DFT results

[PBEsol] Co3PtSi8 (Cmmm): volume = 13 Å³ per atom
[PET-OMAD-S (machine-learned potential)] InYN₂ (#123): lowest optical phonon at the zone centre (negative if imaginary) = 118.0 cm⁻¹
[r2SCAN] hexagonal antiperovskite Ba₃NaN, applied [0001]–[11̄00] shear of +1.5%: calculated band gap = 0.0 eV; vs measured: unstrained Ba3NaN (P63/mmc): band gap = 0 eV (metallic, no gap)
[PBEsol] Cd2Sn2S3Te (P3m1): density = 4.953 g/cm³, mean distance to the nearest neighbour = 2.651 Å, lattice constant a = 4.694 Å, lattice constant c = 12.05 Å, mean distance from the Sn site to its 4 nearest neighbours = 2.724 Å
[AM05] ZnPbSeTe (#160): volume = 26 Å³ per atom
[PBE0@PBE] Zr₂SrBaO₆ (#123), pressure: 4 GPa: calculated band gap = 5.8 eV
[r2SCAN] Ti₂CN (#166), applied [0001]–[112̄0] shear of +6.75%: density of states within about 0.2 eV of the Fermi level = 0.315 states/eV per atom, mean Fermi velocity = 6.167 10⁵ m/s, energy relative to the unstrained cell = 29.66 meV/atom, shear stress = 14.26 GPa
[LDA] InAlPBi (Pm): density = 5.741 g/cm³, mean distance to the nearest neighbour = 2.526 Å, lattice constant a = 7.426 Å, lattice constant b = 4.258 Å, lattice constant c = 7.433 Å, β of the conventional cell = 110.0 °
[rVV10] ordered Ga₀.₂₅Al₀.₇₅N (#215) (remark: doubtful): hole mass (harmonic mean over directions) = 0.625 m_e
[r2SCAN] In₆PAs₅ (#156), +1.2% (0001) biaxial strain: energy relative to the unstrained cell = 3.074 meV/atom, mean in-plane stress, positive in tension = 1.411 GPa
[HSE06] ordered W₀.₅Mo₀.₅O₃, nanosheet, biaxial strain ε∥ = -1% (remark: doubtful): ionization energy = 9.8 eV
[rev-vdW-DF2] ZnPbS₂ (#156): electron effective mass = 0.42 electron masses
[r2SCAN] MgTe (Fm-3m): shear modulus (Hill average) = 34.22 GPa, Young's modulus (Hill average) = 83.76 GPa, Poisson's ratio (Hill average) = 0.224, longitudinal speed of sound in a polycrystal = 4.474 km/s, transverse speed of sound in a polycrystal = 2.669 km/s, elastic Debye temperature = 295.9 K
[PBEsol] ordered CdSe₀.₇₅Te₀.₂₅ (#8), applied [010]–[100] shear of +1.12% (remark: doubtful: the gap is so narrow that the bands may be inverted): hole mass (harmonic mean over directions) = 0.105 m_e
[PBEsol] AlAsO₄ (#152), in the AlPO₄ lattice: electron effective mass = 0.49 electron masses
[r2SCAN+rVV10] YLa (#160): density of states within about 0.2 eV of the Fermi level = 1.440 states/eV per atom